With DFT (PBEsol), we obtain for K3LuBr6 (C2/m) an atomic volume of 35.8 Å³ per atom.

With DFT (PBEsol), we obtain for cubic Sc2IrGa (Fm-3m, #225) an atomic volume of 17.2 Å³ per atom.

With PET-OMat-S (machine-learned potential), we obtain for Ti3N2 (R-3c) an atomic volume of 11.3 Å³ per atom.

Calculations on orthorhombic ZrNbW (Imma, #74) with HSE06 hybrid DFT yield an atomic volume of 19.1 Å³ per atom.

With PET-MAD-S 1.6 (machine-learned potential), we obtain for rhombohedral Na3WO3F3 (R3, #146) (-1.2% [0001] uniaxial strain) an atomic volume of 13.1 Å³ per atom.

Calculations on orthorhombic magnesium orthovanadate (Cmce, #64) (+2.4% [001] uniaxial strain) with PET-MAD-S 1.6 (machine-learned potential) yield an atomic volume of 11.2 Å³ per atom.

With PBE0, we obtain for Pt2Cl5F3 (Cm) an atomic volume of 19.8 Å³ per atom.

Calculations on MgZn2O3 (Pmm2) with DFT (PBEsol) yield an atomic volume of 11.8 Å³ per atom.

Calculations on rhombohedral Sr6Ca2N4Se (R3m, #160) (+0.8% (0001) biaxial strain) with r2SCAN meta-GGA yield an atomic volume of 27.0 Å³ per atom.

Calculations on rhombohedral InGa5AlAs7 (R3m, #160) with DFT (PBEsol) yield an atomic volume of 23.4 Å³ per atom.

With r2SCAN meta-GGA, we obtain for rhombohedral Li3AgCl4 (R3m, #160) an atomic volume of 21.9 Å³ per atom.

Calculations on antiperovskite Ca3SnO (-4.5% [111] uniaxial strain) with HSE06 hybrid DFT yield an atomic volume of 21.8 Å³ per atom. As measured, unstrained Ca3SnO (Pm-3m) has a volume of 22.59 Å³/atom (diffraction).

Calculations on PtGe2 (Pnnm) with DFT-LDA yield an atomic volume of 17.3 Å³ per atom. Experimentally, it has a volume of 17.39 Å³/atom (diffraction).

With DFT (PBEsol), we obtain for monoclinic Na2MgZnSTe2 (Cm, #8) an atomic volume of 26.5 Å³ per atom.

Calculations on rhombohedral RbRhF6 (R-3m, #166) with DFT-LDA yield an atomic volume of 14.2 Å³ per atom.

With DFT-LDA, we obtain for tetragonal ordered K0.5Na0.5GaSi (P4mm, #99) an atomic volume of 21.9 Å³ per atom.

Calculations on Ga3AlP3As (Amm2) with SevenNet-0 (machine-learned potential) yield an atomic volume of 21.5 Å³ per atom.

Calculations on Sn3CSi2 (Imm2) with HISS yield an atomic volume of 24.2 Å³ per atom.

Calculations on tetragonal copper aluminium ditelluride (I-42d, #122) (-0.8% (001) biaxial strain) with optB86b-vdW+U yield an atomic volume of 27.5 Å³ per atom.

With PET-MAD-S 1.6+D3(BJ) (machine-learned potential), we obtain for NaAg2AlF6 (R-3) an atomic volume of 12.1 Å³ per atom.

Calculations on cubic MgYCu2 (Fm-3m, #225) with DFT (PBEsol) yield an atomic volume of 17.7 Å³ per atom.

With PET-OMat-S (machine-learned potential), we obtain for YPd4Ag (F-43m) an atomic volume of 17.9 Å³ per atom.

Calculations on rhombohedral CdSiN2 (R-3m, #166) with PET-OMAD-S (machine-learned potential) yield an atomic volume of 15.4 Å³ per atom.

With DFT-LDA, we obtain for Ti3Ge (Pm-3n) an atomic volume of 15.0 Å³ per atom.